Simulation summary

formula; symmetry; functional; remark; volume [Å³ per atom]; expt.
B2 PdMn; Pm-3m; PBEsol; not the ground state; 14.5; volume = 15.63 Å³/atom (diffraction)